DFT results

MgCsCl3 in P6_3/mmc, #194; PET-OMat-S (machine-learned potential); mean atomic volume 30.1 Å3/atom
Sn4Pt in Ccce, #68; DFT-r2SCAN; mean atomic volume 24.0 Å3/atom; vs experimental value: volume = 23.39 Å³/atom (diffraction)
Fe2P-type Pt2Ge; DFT-r2SCAN; mean atomic volume 15.5 Å3/atom
MoTiC in P3m1, #156; DFT-PBE; mean atomic volume 12.6 Å3/atom
Ta2MoCo9 in R3m; SevenNet-l3i5 (machine-learned potential); mean atomic volume 11.9 Å3/atom
ordered Sn0.25Si0.75O2 in C2, #5; DFT-PBEsol; mean atomic volume 15.6 Å3/atom
TiZrBa2O6 in Fm-3m, #225; SevenNet-0 (machine-learned potential); mean atomic volume 14.2 Å3/atom
Si5C3SnGe in Cm, #8; MACE-MPA-0 (machine-learned potential); mean atomic volume 14.7 Å3/atom
ordered Zr0.5Ti0.5Si2 in C2/m, #12; DFT-PBEsol; mean atomic volume 15.2 Å3/atom
NbZr3B8 in P6/mmm, #191; PET-MAD-S 1.6 (machine-learned potential); mean atomic volume 10.0 Å3/atom
FeTi in Pm-3m, #221; DFT-PBE; mean atomic volume 12.9 Å3/atom; vs experimental value: volume = 13.18 Å³/atom (diffraction)
GaIn2AlTe4 in I222, #23; DFT-r2SCAN; mean atomic volume 30.8 Å3/atom